Experimentally, Tl2HfSe3 (P21/m) has a volume of 27.78 Å³/atom (296 K, diffraction).
Q: What does r²SCAN+rVV10 give for Tl$_2$HfSe$_3$ (C2/m, #12)?
A: The average volume per atom is 27.5 Å3/atom.

Task: estimate the r2SCAN result for MgPdAl$_2$ (Cmcm, #63) (NSP calculation).
Answer: average volume per atom 17.2 Å3/atom

Task: estimate the r²SCAN+rVV10 result for 2H-WTe$_2$.
Answer: average volume per atom 25.7 Å3/atom

Q: What does r²SCAN+rVV10 give for Li$_2$TiTeO$_6$ (R3, #146)?
A: The average volume per atom is 9.8 Å3/atom.

Q: What does r2SCAN give for AcGaO$_3$ (R$\bar{3}$c, #167)?
A: The average volume per atom is 12.3 Å3/atom.

Q: What does PBE give for Ta$_8$Al (I4/mmm, #139)?
A: The average volume per atom is 18.1 Å3/atom.

Task: estimate the r²SCAN+rVV10 result for InNbCl$_6$ (P312, #149).
Answer: average volume per atom 27.9 Å3/atom

Task: estimate the r2SCAN result for CaTi$_2$N$_3$ (P$\bar{3}$m1, #164).
Answer: average volume per atom 10.8 Å3/atom

Task: estimate the HSE06+D3 result for Ga(NH$_3$)H$_3$ (R3m, #160).
Answer: average volume per atom 9.6 Å3/atom

Q: What does r²SCAN+rVV10 give for Cs$_2$KAu$_3$Sb$_2$ (R$\bar{3}$m, #166)?
A: The average volume per atom is 34.9 Å3/atom.

Task: estimate the r2SCAN result for NaCa$_3$Be$_2$Si$_2$S$_2$ (R$\bar{3}$m, #166).
Answer: average volume per atom 20.7 Å3/atom

Q: What does r2SCAN give for Ba$_3$Al$_4$Ge$_4$ (Immm, #71)?
A: The average volume per atom is 25.4 Å3/atom.

Experiment gives AgBiS2 (P-3m1) a volume of 22.79 Å³/atom (diffraction).
Q: What does r²SCAN+rVV10 give for AgBiS$_2$ (Fd$\bar{3}$m, #227)?
A: The average volume per atom is 22.0 Å3/atom.

Q: What does r²SCAN+rVV10 give for Na$_2$HgPb (Fm$\bar{3}$m, #225)?
A: The average volume per atom is 25.0 Å3/atom.

Task: estimate the r²SCAN+rVV10 result for NaYSe$_2$ (R$\bar{3}$m, #166).
Answer: average volume per atom 25.1 Å3/atom

Task: estimate the r2SCAN result for Tc2RuSi2 (I4mm).
Answer: average volume per atom 12.9 Å3/atom

Task: estimate the r²SCAN+rVV10 result for Sr2Mg2SbAs3 (Imm2).
Answer: average volume per atom 25.8 Å3/atom

As measured, DyGa3 (Pm-3m) has a volume of 19.48 Å³/atom (diffraction).
Task: estimate the r2SCAN result for DyGa$_3$ (Pm$\bar{3}$m, #221).
Answer: average volume per atom 18.9 Å3/atom

Q: What does r²SCAN+rVV10 give for KSeO$_2$Cl (P2$_1$/m, #11)?
A: The average volume per atom is 21.3 Å3/atom.

Task: estimate the r2SCAN result for Sc$_3$CoAl$_3$Ge$_2$ (P$\bar{6}$2m, #189).
Answer: average volume per atom 16.8 Å3/atom

Q: What does r²SCAN+rVV10 give for BaZnSbP (P4/nmm, #129)?
A: The average volume per atom is 25.9 Å3/atom.

Q: What does PBEsol give for Sc$_3$InO (Pm$\bar{3}$m, #221)?
A: The average volume per atom is 16.9 Å3/atom.

Task: estimate the r²SCAN+rVV10 result for Sr$_3$Sc$_2$O$_5$I$_2$ (I2$_1$3, #199).
Answer: average volume per atom 21.7 Å3/atom

Q: What does r²SCAN+rVV10 give for LiNd3SiSe4S3 (P63)?
A: The average volume per atom is 23.1 Å3/atom.

Q: What does r2SCAN give for Cs$_2$SnGeBr$_6$ (P2$_1$/m, #11)?
A: The average volume per atom is 40.1 Å3/atom.

Q: What does r2SCAN give for Li$_4$MgGa (P6/mmm, #191)?
A: The average volume per atom is 17.1 Å3/atom.

Q: What does r²SCAN+rVV10 give for Pb$_2$ZrTiO$_6$ (P4mm, #99)?
A: The average volume per atom is 13.6 Å3/atom.

Task: estimate the r2SCAN result for Nb$_2$WHTe$_6$ (Cm, #8).
Answer: average volume per atom 25.5 Å3/atom

Q: What does r2SCAN give for SrLaRh$_4$ (F$\bar{4}$3m, #216)?
A: The average volume per atom is 18.8 Å3/atom.

Q: What does r2SCAN give for Mg$_2$Ga$_2$O$_5$ (P2$_1$, #4)?
A: The average volume per atom is 13.2 Å3/atom.

Task: estimate the r2SCAN result for LaYRu$_4$B$_4$ (F222, #22).
Answer: average volume per atom 14.7 Å3/atom

Task: estimate the PBEsol result for Ta$_4$SiP (P4/mcc, #124).
Answer: average volume per atom 15.5 Å3/atom